DFT results

Q: What does r2SCAN+rVV10 give for TiCoNi₂Sb₄ (P3m1, trigonal)?
A: The atomic volume is 18 Å³/atom.

Task: estimate the r2SCAN+rVV10 result for InSn3Sb (C2/m).
Answer: atomic volume 35 Å³/atom

Task: estimate the r2SCAN meta-GGA result for ErRu₃O₉ (R-3m, rhombohedral).
Answer: atomic volume 13 Å³/atom

Task: estimate the r2SCAN+rVV10 result for Co₂Au₂Se₅ (P2/m, monoclinic).
Answer: atomic volume 21 Å³/atom

Q: What does r2SCAN meta-GGA give for WSi (Pm-3m, cubic)?
A: The atomic volume is 14 Å³/atom.

Task: estimate the r2SCAN meta-GGA result for Sr₂Nb₂O₅ (P2₁, monoclinic).
Answer: atomic volume 15 Å³/atom

Task: estimate the r2SCAN+U+rVV10 result for shcherbinaite (vanadium pentoxide).
Answer: atomic volume 12 Å³/atom
When V2O5 (Pmmn) is measured, the volume is 12.80 Å³/atom (292 K, diffraction).

Task: estimate the r2SCAN+rVV10 result for LaScC₂ (Pm, monoclinic).
Answer: atomic volume 18 Å³/atom